{"compound": "double perovskite Sr2CaWO6", "space_group": "P2_1/c", "method": "Boltzmann equation in r2SCAN", "relative coherence contribution to the lattice thermal conductivity at 300 K (BTE, r2SCAN) [%]": 15.03, "r2SCAN Boltzmann-transport lattice thermal conductivity anisotropy (highest/lowest direction) at 300 K": 1.19, "r2SCAN phonon thermal conductivity κ_ph in the direction of poorest heat conduction at 300 K [W/(m·K)]": 2.48, "average relative linewidth ⟨Γ/ω⟩ at 300 K from the r2SCAN phonon Boltzmann equation [%]": 3.35, "lattice thermal conductivity (κ_xx + κ_yy + κ_zz)/3 at 300 K (r2SCAN, BTE) [W/(m·K)]": 2.69}
{"compound": "ZnCl2", "space_group": "I-42d", "method": "DFT-HSE06", "computed band gap [eV]": 5.7}
{"compound": "BaW2O6", "space_group": "C2/m", "method": "DFT-HSE06", "ε(0)": 13}
{"compound": "Nb5GaSb2 (210) surface", "space_group": "I4/mcm", "method": "DFT-r2SCAN", "work function Φ [eV]": 3.9}
{"compound": "Ca3YTi4O12", "space_group": "Pm", "method": "r2SCAN+rVV10", "rigidity modulus [GPa]": 108, "E-modulus [GPa]": 275}
{"compound": "1T-NbTe2", "space_group": "P-3m1", "method": "Meep, on r2SCAN+rVV10", "wire grid polarizer contrast ratio at 365 nm [dB]": 26.6, "transmittance of the wire-grid polariser at a wavelength of 365 nm [%]": 66}
{"compound": "KAlSb4 (001) surface", "space_group": "Pnma", "method": "r2SCAN+rVV10", "surface energy [J/m2]": 0.6}
{"compound": "SmPO4", "space_group": "P6222", "measured": "SmPO4 (P21/c): shear modulus 62 GPa (polycrystal), Young's modulus 160 GPa (polycrystal)", "method": "r2SCAN+rVV10", "rigidity modulus [GPa]": 60, "E-modulus [GPa]": 152}